We ran DFT-LDA on In₃Sb₂ (101̄0) (P3̄m1) (17.0 Å film) (remark: doubtful: it includes the strain energy of another functional's geometry) and found that its surface energy σ is 0.6 J/m^2. We ran DFT (PBEsol) on the neutral Y vacancy in La₃YIn₄ (P4/mmm) (32-atom cell, from the pure elements) and found that its defect formation enthalpy ΔH_f is 1.5 eV. When In₂Ga₅GeP₂Sb₆ (P1) (far pair) is calculated with DFT (PBEsol), the density of states N(E) averaged over approximately E_F ± 0.4 eV is 0.162 states/eV per atom and the binding energy E_b of the defect pair (negative for attraction) is -0.093 eV. When Ga₅Al₂Sb₇ (I4̄m2) is calculated with DFT (r2SCAN), the E_f is -0.2 eV atom⁻¹. We ran vdW-DF3-opt1 on a neutral In-on-Bi antisite (site 1 of 2) in Ni₂InBi (P6̄m2) (36-atom cell) and found that its density of states N(E) averaged over approximately E_F ± 0.4 eV is 0.652 states/eV per atom. When a substitutional Ag impurity at the Ir site in Ti₆IrPd (Pm3̄) (1 in 4) is calculated with DFT-LDA (remark: doubtful: it includes the strain energy of another functional's geometry), the substitutional energy is 2.1 eV. When TiRuAl2 (F-43m) is calculated with PBEsol+DMFT, the largest persistent d-electron local moment in the paramagnet is 0.040 μ_B and the largest equal-time local magnetic moment of any d shell is 1.614 μ_B. We ran MACE-MPA-0 (machine-learned potential) on the neutral Fe vacancy (7-fold site) in Sc₃Fe₇Ga₂ (C2/m) (36-atom cell, from the pure elements) and found that its defect formation enthalpy ΔH_f is 1.7 eV. When HfPd₅Cu₂ (100) (I4/mmm) (4.0 Å film) is calculated with hybrid DFT (HSE06), the density of states N(E) averaged over approximately E_F ± 0.2 eV is 0.126 states/eV per atom. When the (100) surface of Ca3Mg2Ga (Cmmm) (8.0 Å film) is calculated with hybrid DFT (HSE06), the calculated band gap is 0.0 eV. We ran DFT (PBEsol) on Cd2OTe (I-42d) and found that its volume per atom is 23 Å³/atom. We ran DFT (PBEsol) on Na₄BaAs₂ (R3̄m) and found that its E_f is -0.6 eV atom⁻¹. We ran DFT (r2SCAN) on CoPt₃ (P4/mmm) and found that its volume per atom is 14 Å³/atom. Experiment gives CoPt3 (Pm-3m) a volume of 14.06 Å³/atom (diffraction). When a (10-10) film of BaRh2In (about 12 Å thick (on the ordered crystal's own axes), with Ir for the outermost Rh) is calculated with hybrid DFT (HSE06), the density of states N(E) averaged over approximately E_F ± 0.2 eV is 0.231 states/eV per atom. We ran DFT (PBEsol) on CuGe (101̄0) (P6₃/mmc) (13.1 Å film) and found that its density of states N(E) averaged over approximately E_F ± 0.2 eV is 0.435 states/eV per atom. When CeGa₂ (P6/mmm) is calculated with DFT (PBEsol), the unit-cell parameter a is 4.222 Å, the lattice parameter c is 4.121 Å, the calculated density is 7.297 g/cm3, the average nearest-neighbor distance ⟨d_NN⟩ is 2.689 Å and the shortest interatomic distance is 2.438 Å. In the lab, it shows a = 4.31, c = 4.31 Å (C32).